Calculated properties

formula; space group; case; method; remark; result; observed
monoclinic GaAl2InO6; #8; +2% biaxial strain in the (001) plane, other dimensions held; PBE; -; "ΔE vs. the undeformed cell 7.071 meV atom⁻¹; mean biaxial stress (tension positive) 5.637 GPa"; -
rhombohedral Al6C3As2; #166; -; MACE-MPA-0 (machine-learned potential); -; lowest Γ-point phonon frequency excluding acoustic modes (imaginary reported as negative) 49.07 cm⁻¹; -
rhombohedral NaLuS2; #166; -; LDA; -; "density 5.360 g/cm³; average distance from each atom to its closest neighbor 2.686 angstrom; length of lattice vector a 3.810 angstrom; cell length c 19.38 angstrom; mean Lu-site bond distance (CN = 6) 2.641 angstrom"; a = 3.891 Å (X-ray diffraction)
Fe2CoPt; Amm2; +1.5% uniaxial strain along [001]; PBE; -; "DOS within ~0.4 eV of E_F 1.006 states/eV per atom; spin polarization near the Fermi level -53.78 %; largest atomic spin magnetic moment 2.851 μ_B; ΔE vs. the undeformed cell 0.669 meV atom⁻¹; uniaxial stress (tension positive) 0.831 GPa"; -
orthorhombic Ta2ZnSn; #47; -0.8% biaxial strain in the (001) plane; SCAN; -; calculated electronic band gap 0.0 eV; -
monoclinic SnGe2Si3N8; #5; -2% biaxial strain in the (001) plane; HSE06@PBE; -; calculated lowest direct bandgap 3.893 eV; -
orthorhombic WMoMnB2; #65; -1.5% biaxial strain in the (001) plane; PBEsol; -; net magnetization 0.4 μ_B/atom; -
Ba2BiTaO6; R-3; +1% uniaxial strain along [1-100]; vdW-DF2; doubtful: the cells may differ in a second way, such as a distortion that only some of them made, so their differences needn't come from the stated change; calculated electronic band gap 2.6 eV; Ba2BiTaO6 (R-3): band gap 3.2 eV (film, 40 nm, optical absorption)